Computed values

zinc-blende copper(I) chloride [F-43m] (uniaxial [110] strain of +4.5%, laterally clamped) was studied in PET-OMAD-S+D3(BJ) (machine-learned potential), where its softest optical mode frequency at q = 0 (negative if unstable) equals 150.6 cm⁻¹.

rock-salt magnesium sulfide [Fm-3m] (uniaxially strained by -1% along [001]) was studied in DFT (PBEsol), where its calculated bandgap equals 2.69 eV.

Ru3PtNi8 [C2/m] was studied in DFT (PBE) (remark: doubtful: it includes the strain energy of another functional's geometry), where its ΔEf equals 0.15 eV per atom.

GaAl2P3 [Cc] (+3.6% biaxial strain in the (010) plane) was studied in GLLB-SC (remark: doubtful), where its average electron effective mass equals 0.36 mₑ.

InGaTe2 [R3m] was studied in PBE+D3(BJ), where its modulus of rigidity (Hill average) equals 15.77 GPa, its VRH-averaged elastic modulus E equals 39.13 GPa, its c11 equals 58.75 GPa, its c12 equals 15.37 GPa, its c13 equals 13.33 GPa and its c33 equals 33.45 GPa.

1T-platinum ditelluride was studied in DFT (PBE), where its softest optical mode frequency at q = 0 (negative if unstable) equals 102.0 cm⁻¹.

Within EAM (force field), TiPt3Al8 [C222] (remark: doubtful: it relaxed to a cell whose proportions differ from the given one's by over 8%) is found to have a V/N of 17.5 A^3/atom.

tetrataenite (NiFe) (uniaxially strained by +1.5% along [001]) was studied in CHGNet 0.3.0 (machine-learned potential), where its E(ε) − E(0) equals 0.400 meV atom⁻¹ and its stress along the uniaxial loading direction (positive for tension) equals 0.765 GPa.

Within DFT (PBEsol), Cd3SSeTe [P3m1] (remark: doubtful) is found to have a c44 of 12.38 GPa, a polycrystalline Poisson's ratio ν (Hill average) of 0.386, an aggregate compressional wave velocity VP of 3.466 km/s, a S-wave velocity of the polycrystalline material of 1.494 km/s and a Debye temperature from elastic constants of 163.7 K.

Within GW (G0W0@PBE), t-hafnium oxide (biaxial ε∥ = +1%, (001) plane) is found to have a calculated smallest valence-to-conduction band gap at the same k-point of 6.002 eV. In the lab, unstrained HfO2 (monoclinic, P21/c) shows a smallest direct gap of 5.61 eV (powder, 300 K, diffuse reflectance).

ordered Zr0.5Hf0.5O2 [I41/a] was studied in DFT (PBEsol), where its calculated density equals 8.438 g/cm^3, its average nearest-neighbor distance equals 2.060 angstrom, its cell length a equals 5.048 angstrom, its c-axis length equals 10.31 angstrom and its mean distance d_avg of the 4 nearest atoms from the Hf site equals 2.056 angstrom.

Within r2SCAN+D3(BJ), HfPtS4 [P2/m] is found to have a calculated smallest valence-to-conduction band gap at the same k-point of 1.209 eV.